DFT results

rhombohedral Ni₂PtSi₄ (space group R3̄m, rhombohedral)
functional: r²SCAN+rVV10
formation energy: -0.49 eV per atom

rhombohedral ordered In₀.₅Ga₀.₂₅Al₀.₂₅N (space group R3m, rhombohedral)
functional: GGA-PBEsol
volume: 13.1 Å³ per atom

NaMg2AlS4 (space group I-42m), +2.4% biaxial strain in the (100) plane, other dimensions held
functional: HSE
computed smallest direct gap: 4.309 eV

tetragonal BeGeHgTe₄ (space group I4̄, tetragonal)
functional: PET-MAD-S 1.6 (machine-learned potential)
remark: without LO-TO splitting
highest zone-center phonon frequency: 429 cm⁻¹

hexagonal NTa (space group P6̄2m, hexagonal), +0.8% isotropic strain within the (0001) plane
functional: r²SCAN
volume: 11.5 Å³ per atom
experimental value: unstrained NTa (P-62m): volume 11.34 Å³/atom (diffraction)

tetragonal AlLaNY₂ (space group P4/mmm, tetragonal)
functional: PET-OMAD-S (machine-learned potential)
remark: doubtful: the cell and its end members may not have kept one structure
energy of mixing from La3AlN and Y3AlN in the Pm-3m structure: 68.42 meV/atom

Pt2Cl5F3 (space group Cm)
functional: evGW@r²SCAN
computed band gap: 3.03 eV

trigonal ordered SnS₁.₅Te₀.₅ (space group P3̄m1, trigonal), -0.5% isotropic strain within the (0001) plane
functional: SevenNet-0+D3(BJ) (machine-learned potential)
volume: 23.8 Å³ per atom

orthorhombic Nb (space group Fddd, orthorhombic), under 9 GPa
functional: PET-MAD-S 1.6 (machine-learned potential)
remark: without LO-TO splitting
highest zone-center phonon frequency: 224 cm⁻¹

tetragonal Cu₄MgP₂ (space group P4₂/mnm, tetragonal)
functional: r²SCAN
lowest optical phonon at the zone centre (negative if imaginary): 77.77 cm⁻¹

delafossite CuLaO₂, -1.2% isotropic strain within the (0001) plane
functional: PBEsol+U
energy relative to the unstrained cell: 3.049 meV/atom
mean in-plane stress, positive in tension: -2.192 GPa

monoclinic CdHgSe₃Zn (space group Cm, monoclinic)
functional: HSE
volume: 27.1 Å³ per atom

AgAlTe2 (space group P3m1)
functional: AM05
bulk modulus: 55 GPa

rhombohedral Lu₂S₃ (space group R3̄, rhombohedral)
functional: GGA-PBEsol
remark: without LO-TO splitting
highest zone-center phonon frequency: 343 cm⁻¹
experimental value: Lu2S3 (R-3c): highest zone-centre phonon 312 cm⁻¹ (doped, highest Raman peak)

trigonal C₂Ga₂Mo₃Ti (space group P3m1, trigonal)
functional: SevenNet-l3i5 (machine-learned potential)
remark: without LO-TO splitting
highest zone-center phonon frequency: 617 cm⁻¹

monoclinic Br₃ClIr (space group Cc, monoclinic)
functional: HSE06+D3(BJ)
formation energy: -0.48 eV per atom

hexagonal Co₃Ta₄ (space group P6/mmm, hexagonal)
functional: r²SCAN
computed band gap: 0.00 eV

orthorhombic Ir₂O₈RuV (space group Immm, orthorhombic)
functional: GGA-PBEsol
density of states within about 0.4 eV of the Fermi level: 0.516 states/eV per atom
spin polarisation near the Fermi level: 16.23 %
largest spin moment on one atom: 0.447 μB

rhombohedral C₃Nb₃Ta (space group R3m, rhombohedral)
functional: MACE-MPA-0 (machine-learned potential)
formation energy: -0.55 eV per atom

Ba2NbS2Se2 (space group I4/mmm)
functional: LDA
density of states within about 0.2 eV of the Fermi level: 0.499 states/eV per atom

CsK2I3 (space group P-3m1), on the lattice of RbK2I3
functional: HSE
computed band gap: 4.94 eV

L12 FePt₃ (space group Pm3̄m, cubic)
functional: GGA-PBEsol
remark: not the ground state; without LO-TO splitting
highest zone-center phonon frequency: 194 cm⁻¹

Ag3SbTe3 (space group R3c)
functional: PET-OMAD-S (machine-learned potential)
remark: without LO-TO splitting
highest zone-center phonon frequency: 159 cm⁻¹

tetragonal ordered LiIn₀.₅Ga₀.₅Se₂ (space group I4̄, tetragonal), +3% uniaxial deformation along [001]
functional: r²SCAN
energy relative to the unstrained cell: 1.917 meV/atom
uniaxial stress, positive in tension: 0.868 GPa

monoclinic ordered Mg₀.₅Zn₀.₅SiSbP (space group C2, monoclinic)
functional: GGA-PBEsol
mean electron effective mass: 0.17 electron masses

monoclinic ClTe (space group C2/m, monoclinic)
functional: optPBE-vdW
highest zone-centre vibration of the computed cell: 284.8 cm⁻¹

GaAlAsN (space group P3m1)
functional: TASK
density of states within about 0.2 eV of the Fermi level: 0.050 states/eV per atom

cubic Ca₃CuSr (space group Pm3̄m, cubic)
functional: BEEF-vdW
remark: without LO-TO splitting
highest zone-center phonon frequency: 192 cm⁻¹

rhombohedral C₂Ge₂Si₃ (space group R3m, rhombohedral), under 6 GPa
functional: GFN1-xTB (tight binding)
computed band gap: 0.00 eV

Sc2ZrIn (space group P4/mmm), -2% biaxial strain in the (001) plane
functional: r²SCAN
remark: doubtful
energy relative to the unstrained cell: 4.422 meV/atom

rhombohedral O₆SrTeZn₂ (space group R3̄, rhombohedral)
functional: GGA-PBEsol
elastic constant C33: 124.5 GPa
elastic constant C44: 34.27 GPa
Poisson's ratio (Hill average): 0.307
longitudinal speed of sound in a polycrystal: 5.493 km/s
transverse speed of sound in a polycrystal: 2.901 km/s
elastic Debye temperature: 403.5 K

trigonal Al₂Mg₂S₂Se₃ (space group P3̄m1, trigonal), -1.5% uniaxial deformation along [11̄00]
functional: rVV10
lowest optical phonon at the zone centre (negative if imaginary): 37.85 cm⁻¹